Calculated properties

r2SCAN+U gives TiVO4 (I41md) (remark: the magnetic order is undecided) a largest atomic moment of 0.82 μB, a magnetisation of 0.19 T and a lead of parallel spins over the best other order of 0.7 meV per magnetic atom. r2SCAN meta-GGA predicts that Fe₇Co₂ (No. 164) has a largest atomic moment of 2.89 μB, a magnetisation of 2.49 T, a size of the spin polarisation at Fermi level of 23 % and a lead of parallel spins over the best other order of 150 meV per magnetic atom. r2SCAN meta-GGA gives ScNbFeAl3 (R-3m) a largest atomic moment of 2.63 μB, a magnetisation of 0.26 T, a size of the spin polarisation at Fermi level of 27 % and a lead of parallel spins over the best other order of 71.4 meV per magnetic atom. r2SCAN meta-GGA predicts that Mn₄Ir₅Au₃Al₂ (No. 99) has a largest atomic moment of 3.93 μB, a magnetisation of 0.00 T, a size of the spin polarisation at Fermi level of 0.00 % and a lead of parallel spins over the best other order of -150 meV per magnetic atom. r2SCAN meta-GGA predicts that SrCrN₂ (No. 14) has a largest atomic moment of 1.14 μB, a magnetisation of 0.00 T and a lead of parallel spins over the best other order of -102 meV per magnetic atom. r2SCAN+rVV10 gives Gd₃Ir (No. 62) (remark: the magnetic order is undecided) a largest atomic moment of 7.19 μB, a magnetisation of 2.44 T, a size of the spin polarisation at Fermi level of 15 % and a lead of parallel spins over the best other order of 3 meV per magnetic atom. r2SCAN+U gives orthorhombic PrNiO₃ (remark: 4f moments left out) a largest atomic moment of 1.41 μB, a magnetisation of 0.21 T, a size of the spin polarisation at Fermi level of 100 % and a lead of parallel spins over the best other order of 39 meV per magnetic atom. r2SCAN meta-GGA gives CoSn2 (I4/mcm) a largest atomic moment of 0.61 μB, a magnetisation of 0.00 T, a size of the spin polarisation at Fermi level of 0.00 % and a lead of parallel spins over the best other order of -20 meV per magnetic atom. r2SCAN meta-GGA gives FeB (No. 63) a largest atomic moment of 2.00 μB, a magnetisation of 1.39 T, a size of the spin polarisation at Fermi level of 48 % and a lead of parallel spins over the best other order of 41 meV per magnetic atom. As measured, FeB (FeB type, Pnma) has a saturation moment per atom of 0.56 μB (bulk magnetic measurements). As measured, FeB (Pnma) has an ordered moment of 1.1 μB (for Fe, 4 K, magnetisation). r2SCAN meta-GGA predicts that Zr₃Mn₃Sn₂Si (No. 189) has a largest atomic moment of 3.53 μB, a magnetisation of 0.59 T, a size of the spin polarisation at Fermi level of 9 % and a lead of parallel spins over the best other order of 82 meV per magnetic atom. r2SCAN+U gives Mo₇Si₁₆PO₄₇N (No. 1) (remark: the magnetic order is undecided) a largest atomic moment of 1.06 μB, a magnetisation of 0.03 T and a lead of parallel spins over the best other order of -9 meV per magnetic atom. r2SCAN meta-GGA gives Ba₃ZnOs₂O₉ (No. 164) a largest atomic moment of 1.15 μB, a magnetisation of 0.00 T and a lead of parallel spins over the best other order of -259 meV per magnetic atom. r2SCAN meta-GGA predicts that CmBO₃ (No. 167) has a largest atomic moment of 6.45 μB, a magnetisation of 0.00 T and a lead of parallel spins over the best other order of -6 meV per magnetic atom. r2SCAN meta-GGA predicts that Y₃Co₈Ge (No. 194) has a largest atomic moment of 1.87 μB, a magnetisation of 0.66 T, a size of the spin polarisation at Fermi level of 52 % and a lead of parallel spins over the best other order of 37 meV per magnetic atom. r2SCAN+U gives Y4NiV3O16 (C222) a largest atomic moment of 0.62 μB, a magnetisation of 0.00 T and a lead of parallel spins over the best other order of -2 meV per magnetic atom. r2SCAN meta-GGA gives CoNi₃ (No. 65) a largest atomic moment of 1.98 μB, a magnetisation of 1.12 T, a size of the spin polarisation at Fermi level of 72 % and a lead of parallel spins over the best other order of 82 meV per magnetic atom. Experiment gives CoNi3 (alloy, Fm-3m) an ordered moment of 1.9 μB (for Co, neutron diffuse scattering). Experiment gives CoNi3 (Fm-3m) a saturation moment per atom of 0.9 μB (extrapolated to 0 K and infinite field, magnetic induction).